Ir (iridium) by PBE → V/N 14.5 Å³ per atom; vs observed: volume = 14.15 Å³/atom (diffraction)
Al3P2As (space group Imm2), (010) surface, 17.8 Å film by WC → electron affinity 4.55 eV
tetragonal Fe2CoNi2 (space group I4/mmm, No. 139) by EAM (force field) → elastic tensor component C44 107.0 GPa, isotropic Poisson ratio (VRH) 0.334, longitudinal wave velocity of the polycrystalline aggregate 5.134 km s⁻¹, transverse wave speed cT in a polycrystalline solid 2.564 km s⁻¹, θD^el 382.3 K
trigonal ordered SnS1.25Se0.75 (space group P3m1, No. 156) by PBE+D3(BJ) → unit cell dimension a 3.730 Å, unit-cell edge length c 23.65 Å
orthorhombic BN (boron nitride) (space group Fmm2, No. 42) by LDA → theoretical E_gap 3.21 eV; vs observed: BN (phase not stated): band gap = 6.4 eV (300 K, indirect)
B2 MgDy (110) surface, 5.3 Å film by PBEsol → work function Φ 3.46 eV
orthorhombic Si3GeSn2 (100) surface (space group Imm2, No. 44), 6.2 Å film, hydrogen-capped by PBEsol → theoretical E_gap 0.99 eV
trigonal ordered In0.5Ga0.5Sb (11-20) surface (space group P3m1, No. 156), 8.9 Å film by PBEsol → average nearest-neighbor distance ⟨dNN⟩ 2.679 Å, z_max − z_min of the slab's atomic positions 7.532 Å, minimum nearest-neighbour distance 2.613 Å